Computed values

rVV10 predicts that C$_2$H$_6$Hg (P2$_1$/c) (under an applied pressure of 0.5 GPa) (remark: doubtful) has a harmonic mean of the directional hole effective masses of 1.885 m_e.
SevenNet-0 (machine-learned potential) gives Ba4 I2 Pb1 Se1 (P2/m) a ΔH$_f$ of -1.5 eV per atom.
GGA-PBEsol gives N2 O5 Zr4 (I4cm) (ε$_{biax}$ = +2% in the (110) plane, all other strains zero) (remark: without LO-TO splitting) a maximum zone-center phonon frequency (no LO-TO splitting) of 714 cm-1.
r2SCAN+D3(BJ) predicts that C$_{12}$H$_{12}$S$_4$ (P2$_1$/c) (under an applied pressure of 1 GPa) has an a of 6.135 angstrom, a cell length b of 13.61 angstrom, a unit cell dimension c of 12.70 angstrom, a ρ of 1.786 g/cm^3, an average nearest-neighbor distance ⟨d$_{NN}$⟩ of 1.238 angstrom and a shortest S–neighbor distance in the first coordination shell of 1.735 angstrom.
TM predicts that Ga1 Mn5 (Cmmm) has a theoretical energy band gap of 0.0 eV.
GGA-PBEsol predicts that MgCd3Nb4Bi4 (Amm2) (remark: doubtful) has an electronic DOS in a window of about ±0.4 eV centered on the Fermi energy of 0.491 states/eV per atom.
PET-MAD-S 1.6 (machine-learned potential) predicts that Hg1 Pb3 Se2 Te2 (R3m) has an elastic tensor component C$_{11}$ of 42.26 GPa, an elastic tensor component C$_{12}$ of 54.83 GPa, an elastic tensor component C$_{13}$ of 34.79 GPa, an elastic tensor component C$_{33}$ of 63.01 GPa and an elastic tensor component C$_{44}$ of -9.27 GPa.
WC gives Bi9 Cd4 Sr9 (Pbam) (+2% (010) biaxial strain) an electronic DOS in a window of about ±0.4 eV centered on the Fermi energy of 0.309 states/eV per atom.
HISS gives Al4 Pt2 V1 (R-3m) (uniaxial strain ε = +3% along [1-100]) (remark: not the ground state) a theoretical energy band gap of 0.0 eV.
GGA-PBEsol gives Mo1 N2 V1 (P-6m2) an electronic DOS in a window of about ±0.2 eV centered on the Fermi energy of 0.457 states/eV per atom, a mean magnitude of the group velocity on the Fermi surface of 4.361 10⁵ m/s, a G$_{Hill}$ of 243.3 GPa, a Young's modulus (Voigt–Reuss–Hill average) of 598.2 GPa, an elastic tensor component C$_{11}$ of 685.4 GPa and an elastic tensor component C$_{12}$ of 179.5 GPa.
GGA-PBEsol predicts that NiPd7B4 (Cm) (-2.4% uniaxial strain along [001]) has an electronic DOS in a window of about ±0.4 eV centered on the Fermi energy of 0.287 states/eV per atom, an E$_{strained}$ − E$_{unstrained}$ of 4.790 meV per atom and a tension-positive uniaxial stress of -5.270 GPa.
SevenNet-0 (machine-learned potential) predicts that Cd1 Hg2 S4 Zn1 (Ama2) has a volume per atom of 25 Å3/atom.
In experiments on C54H58Si2 (P-1), a = 8.984, b = 9.737, c = 13.51 Å (single crystal, 90 K, single-crystal X-ray diffraction, on the paper's own axes). rVV10 gives C$_{54}$H$_{58}$Si$_2$ (P-1) an a of 8.875 angstrom, a cell length b of 9.642 angstrom, a unit cell dimension c of 13.36 angstrom, a ρ of 1.220 g/cm^3 and an average nearest-neighbor distance ⟨d$_{NN}$⟩ of 1.159 angstrom.
PET-OMAD-S (machine-learned potential) gives Al1 In6 Sb7 (R3m) (uniaxial strain ε = +1% along [0001]) a volume per atom of 34 Å3/atom.
r²SCAN gives Ba4Mg3Al (P4/mmm) a ΔH$_f$ of -0.1 eV per atom.
GLLB-SC gives beta-PbO (Pbcm) (+0.8% uniaxial strain along [001]) (remark: doubtful) a harmonic mean of the directional hole effective masses of 4.977 m_e.
HSE predicts that C2 Sn2 Ti1 Zr3 (P3m1) ([11-20] axis strained by +3.6%, remaining dimensions unchanged) has a theoretical energy band gap of 0.0 eV.
PBEsol+DMFT predicts that Cu1 O3 Si1 (Pmma) (-0.8% (001) biaxial strain) (remark: not the ground state) has a maximum long-time d-shell magnetic moment in the paramagnetic phase of 0.856 μB and a largest unscreened (instantaneous) d-shell local moment of 0.936 μB.
GGA-PBEsol gives Cd4 S1 Se1 Te2 (Amm2) a volume per atom of 30 Å3/atom.
LDA predicts that CdGeBi2 (I-42d) (on the lattice of HgGeBi2) has a theoretical energy band gap of 0.0 eV.
PET-OMAD-S (machine-learned potential) gives C5 Mo2 W1 Zr2 (R3m) a bulk modulus K of 279 GPa.
HSE gives Bi1 Lu1 O2 (R-3m) (uniaxial strain ε = +1.5% along [0001]) an electronic DOS in a window of about ±0.2 eV centered on the Fermi energy of 0.099 states/eV per atom.
r2SCAN+D3(BJ) gives Cl4 Si1 (I-43m) a volume per atom of 33 Å3/atom.
SCAN gives K2PdHg2Cl8 (C2/m) a theoretical direct band gap of 2.147 eV.